DFT results

crystal, space group, method, volume [Å³ per atom], lab value
PrOI, P4/nmm, optB86b-vdW, 25.7, volume 25.49 Å³/atom (diffraction)
hexagonal Fe₅Co₄Ga, "P6₃/mmc, No. 194", r²SCAN, 12.1, -
tetragonal CsFeO₂, "I-42d, No. 122", PBE0, 18.5, -
orthorhombic Hf₂Co₂In, "Cmmm, No. 65", r²SCAN, 17.4, -
rhombohedral CsCdI₃, "R-3m, No. 166", r²SCAN+rVV10, 41.7, -
O1-CoO2, P-3m1, r²SCAN+U+rVV10, 9.8, CoO2 (Cm): volume 10.12 Å³/atom (diffraction)
hexagonal ScRh₃B₂, "P6/mmm, No. 191", PBE, 12.7, -
orthorhombic CaPtIn₂, "Cmcm, No. 63", r²SCAN, 22.7, -
hexagonal ScTaCo₆B₄, "P6/mmm, No. 191", r²SCAN, 9.8, -
Pt7Cu, Fm-3m, PBE, 15.2, volume 14.77 Å³/atom (diffraction)
Rb2AgBiI6, Fm-3m, HSE06, 44.5, -
rhombohedral RbTiF₅, "R32, No. 155", r²SCAN+U, 18.5, -